Computed values

Compound, Space group, Case, Method, V/N [Å^3/atom], lab value
AgSn, I41/amd, -, PET-OMAD-S (machine-learned potential), 20.8, -
gamma-AlTi, "P4/mmm, no. 123", -, MEAM (force field), 16.5, -
B2 MoTa, -, -, PW91, 16.9, -
NiAs-type PtSb, "P6_3/mmc, no. 194", -, DFT (PBEsol), 20.6, volume 20.10 Å³/atom (diffraction)
rock-salt TaC, Fm-3m, -, optB88-vdW, 11.1, volume 11.04 Å³/atom (diffraction)
zinc-blende CSn, -, -, DFT (PBEsol), 15.9, -
Al6Ru, "R-3, no. 148", -, DFT (PBEsol), 14.9, -
AgBiBr6Cs2 double perovskite, -, -, r2SCAN meta-GGA, 36.5, -
wurtzite SiGe, P63mc, -2.4% biaxial strain in the (0001) plane, SevenNet-0 (machine-learned potential), 21.4, -
antifluorite Li2Se, -, -, MS2, 17.7, volume 18.05 Å³/atom (diffraction)
B19 MoPt, -, +2.25% biaxial strain in the (010) plane, DFT (PBE), 15.9, -
L21 AlFe2Nb, -, -, DFT (PBEsol), 12.5, -